Simulation summary

CaMg2Bi2 (P-3m1), at 4 GPa by GLLB-SC => calculated minimum direct energy gap 1.734 eV
trigonal Mg2CaSb2 (P-3m1) by r2SCAN => calculated minimum direct energy gap 1.915 eV
2H-carborundum by GW (G0W0@PBE) => calculated minimum direct energy gap 4.989 eV [expt.: SiC (cubic, F-43m): smallest direct gap 6.0 eV (300 K)]
ε-iron monosilicide (P2_13) by PBE0 (remark: doubtful) => calculated minimum direct energy gap 1.863 eV [expt.: smallest direct gap 0.07 eV (cubic FeSi (B20), single crystal, 7 K, spectroscopic ellipsometry)]
zinc-blende CdS (F-43m), +4.5% biaxial strain in the (001) plane by GLLB-SC => calculated minimum direct energy gap 2.056 eV [expt.: unstrained CdS (cubic, F-43m): band gap 2.5 eV (298 K)]
tetragonal Cd3STe2 (I-4m2) by HSE06@PBE => calculated minimum direct energy gap 1.305 eV
alpha-aluminum trihydride, at a pressure of 1.5 GPa by LDA => calculated minimum direct energy gap 2.687 eV [expt.: AlH3 (R-3c) at ambient pressure: optical gap 3.72 eV (powder, UV-vis diffuse reflectance absorption edge)]
CdHgS2 (P3m1), at 4 GPa by LDA => calculated minimum direct energy gap 0.199 eV
defect chalcopyrite zinc gallium telluride by HSE06@PBE => calculated minimum direct energy gap 1.862 eV [expt.: band gap 1.35 eV (defect chalcopyrite, 298 K, structure assignment uncertain)]
trigonal GaInP2 (P3m1), uniaxial ε_[0001] = +3.6%, ε⊥ = 0 by GW (G0W0@PBE) => calculated minimum direct energy gap 1.087 eV [expt.: unstrained Ga0.5In0.5P (alloy, F-43m): band gap 1.9 eV (298 K, direct, disordered, lattice-matched to GaAs, spectroscopic ellipsometry)]
wurtzite BAs (P63mc) by HSE06 => calculated minimum direct energy gap 3.078 eV [expt.: BAs (F-43m): smallest direct gap 4.12 eV (298 K, ellipsometry)]
hexagonal lanthanum scandium oxide (LaScO3) (P-6m2), in the LaLuO3 lattice by PBEsol => calculated minimum direct energy gap 1.857 eV [expt.: unstrained LaScO3 (Pnma): band gap 6.0 eV (onset of optical conductivity)]
rock-salt strontium monosulfide (Fm-3m), [111] axis strained uniaxially by +3.6% by HSE06@PBE => calculated minimum direct energy gap 3.938 eV [expt.: unstrained SrS (NaCl type, Fm-3m): smallest direct gap 4.83 eV (single crystal, 2 K, direct gap at X point)]
hexagonal boron nitride (BN) (P-6m2), (0001) plane strained biaxially by -1.5% by GW (G0W0@PBE) => calculated minimum direct energy gap 6.273 eV [expt.: BN (hexagonal (layered), P63/mmc): smallest direct gap 6.42 eV (film, 300 K, photocurrent excitation spectroscopy)]
tetragonal AlInP2 (P-4m2) by HSE06 => calculated minimum direct energy gap 2.541 eV [expt.: Al0.5In0.5P (alloy, F-43m): smallest direct gap 2.61 eV (film, 6e+17 carriers per cm³, p-type cladding layer in laser structure, photoreflectance)]
strontiofluorite (strontium difluoride) by r2SCAN => calculated minimum direct energy gap 7.730 eV